We ran GGA-PBE on fluorite-type NiSi₂ ((111) plane strained biaxially by +3%) and found that its volume is 14 Å³/atom. Experimentally, unstrained NiSi2 (Fm-3m) has a volume of 13.17 Å³/atom (diffraction). We ran revTPSS on InAgZr2O6 in I-42m and found that its mean electron mass is 0.29 m_e. When Pb3ZrTi2O9 in P4mm (+2.4% uniaxial strain along [001]) is calculated with GGA-PBE, the lattice constant a is 3.897 Å, the lattice constant c is 14.47 Å, the density is 7.195 g/cm³, the mean distance to the nearest neighbour is 2.032 Å, the shortest distance from Pb to its first shell of neighbours is 2.490 Å and the longest distance from Pb to its first shell of neighbours is 2.508 Å. We ran GGA-PBEsol on Be3 Cd1 S1 Se3 in R3m and found that its hole mass (harmonic mean over directions) is 0.463 m_e, its shear modulus (Hill average) is 35.69 GPa, its Young's modulus (Hill average) is 92.23 GPa, its elastic constant C11 is 124.1 GPa and its elastic constant C12 is 47.10 GPa. We ran PET-OMat-S (machine-learned potential) on Ag5 Mn1 V1 in Cm ([010]–[001] shear strain: +3.38%) (remark: not the ground state) and found that its energy relative to the unstrained cell is 3.424 meV/atom and its shear stress is 1.894 GPa. We ran GGA-PBE on CaMgHf2P4 in P4/mmm (+2.25% shear strain between [110] and [001]) and found that its energy relative to the unstrained cell is 1.344 meV/atom and its shear stress is 0.997 GPa. We ran PBE+D3(BJ) on Cu1 O2 Sn1 in P4mm and found that its bulk modulus is 38 GPa. When CaAgGe in P-62m (+1.5% biaxial strain in the (0001) plane) is calculated with GGA-PBE, the volume is 22 Å³/atom. We ran DFT-LDA on Ag2 Al1 Co1 in Fm-3m (remark: doubtful) and found that its volume is 14 Å³/atom. We ran DFT-LDA on HfSiO4 in C2 (at 3 GPa) and found that its volume is 14 Å³/atom. As measured, HfSiO4 (I41/amd) at ambient pressure has a volume of 10.73 Å³/atom (diffraction). We ran r2SCAN meta-GGA on B2NAs in P-4m2 and found that its elastic Debye temperature is 950.9 K. When Al2 Ga1 N4 Y1 in P3m1 (-3% strain along the [0001] axis, no transverse cell relaxation) is calculated with GGA-PBE, the lowest optical phonon at the zone centre (negative if imaginary) is 71.53 cm⁻¹, the mean electronic relative permittivity is 5.890, the long-wavelength refractive index (mean over directions) is 2.427 and the birefringence (extraordinary less ordinary index) is -0.100.